AlAs [Pbca] by r2SCAN => calculated band gap 2.15 eV; vs measured: AlAs (zinc blende, F-43m): band gap 2.15 eV (300 K, indirect)
orthorhombic CdO<sub>7</sub>PdSn<sub>2</sub> [Cmcm] by r2SCAN+rVV10 => net magnetization 0.00 μB per atom
La2Ru3Ge5 [Ibam] by r2SCAN => formation enthalpy -0.68 eV per atom
orthorhombic BaNb<sub>2</sub>O<sub>6</sub> [Pbam] by r2SCANh => ε<sub>inf</sub> 4.60, min ω<sub>opt</sub>(Γ) 39 1/cm, top of the phonon spectrum at Γ with the LO–TO correction applied 862 1/cm
orthorhombic MgSe<sub>5</sub>Zn<sub>4</sub> [Imm2], ion: Mn2+ by r2SCAN+U, scaled to measurement => r²SCAN+U emission energy E<sub>em</sub> of Mn²⁺ 1.58 eV
trigonal Br<sub>4</sub>F<sub>2</sub>Hf<sub>3</sub>Mo<sub>4</sub>N<sub>6</sub>S<sub>8</sub>Zr<sub>3</sub> [P3] by r2SCAN => net magnetization 0.00 μB per atom
orthorhombic RhSe<sub>2</sub>(001) surface [Pnma] by r2SCAN => surface energy γ 0.57 J/m^2
rhombohedral CuMo<sub>14</sub>O<sub>77</sub>V<sub>13</sub> [R3] by r2SCAN+rVV10 => net magnetization 0.00 μB per atom
SnTe [Pm-3m] by r2SCAN+rVV10 => formation enthalpy 0.00 eV per atom; vs measured: SnTe (Fm-3m): formation enthalpy -60.67 kJ/mol, or -0.3144 eV/atom
orthorhombic O<sub>4</sub>PdZr [Cmmm], neutral O monovacancy (V<sub>O</sub>) by r2SCAN => vacancy-induced Δμ<sub>tot</sub> 0.00 μ_B
SnGeI4 [P2/m] by r2SCAN => bulk elastic modulus 10 GPa
tetragonal C<sub>3</sub>Hf<sub>2</sub>In<sub>3</sub>O<sub>2</sub>Sc<sub>7</sub>Sr<sub>2</sub> [P4mm] by r2SCAN => modulus of rigidity 56 GPa, Young's modulus (Y) 135 GPa
calcium ferrite-type Al<sub>2</sub>MgO<sub>4</sub> by r2SCAN => formation enthalpy -3.16 eV per atom; vs measured: Al2MgO4 (spinel, Fd-3m): formation enthalpy -2303.6 kJ/mol (298 K)
trigonal BN [P-3c1] by r2SCAN+D4 => average volume per atom 9.1 A^3/atom; vs measured: BN (F-43m): volume 5.91 Å³/atom (diffraction)
monoclinic C<sub>8</sub>RbTe [C2/m] by r2SCAN+rVV10 => formation enthalpy -0.14 eV per atom
tetragonal Al<sub>4</sub>As<sub>6</sub>MgSi(111) surface [P-42<sub>1</sub>m] by r2SCAN (remark: may be polar) => surface energy γ 1.01 J/m^2
orthorhombic ClInO [Pmmn] by r2SCAN+rVV10 => modulus of rigidity 24 GPa, Young's modulus (Y) 60 GPa
TlAgMg23Cd7O32 [Cm], (110) surface by r2SCAN => surface energy γ 1.25 J/m^2
NiAs-type MnTe(20-23) surface by r2SCAN => surface energy γ 0.40 J/m^2
cubic Fe<sub>11</sub>Si<sub>5</sub> [Pm-3m] by r2SCAN => bulk elastic modulus 230 GPa
MgZn3TeS3 [P3m1] by DD-RSH-CAM with spin-orbit coupling => calculated difference between the lowest direct and fundamental band gaps (E<sub>dir</sub> − E<sub>g</sub>) in DD-RSH-CAM 0.00 eV
Mg4AsTe2I [I-42m] by r2SCAN+rVV10 => formation enthalpy -0.91 eV per atom
cubic MgPtTe [F-43m] by r2SCAN => formation enthalpy -0.73 eV per atom
Nb2Be17 [R-3m] by r2SCAN => modulus of rigidity 162 GPa, Young's modulus (Y) 354 GPa; vs measured: shear modulus 143 GPa (hR19), Young's modulus 296 GPa (polycrystal, 298 K, dynamic)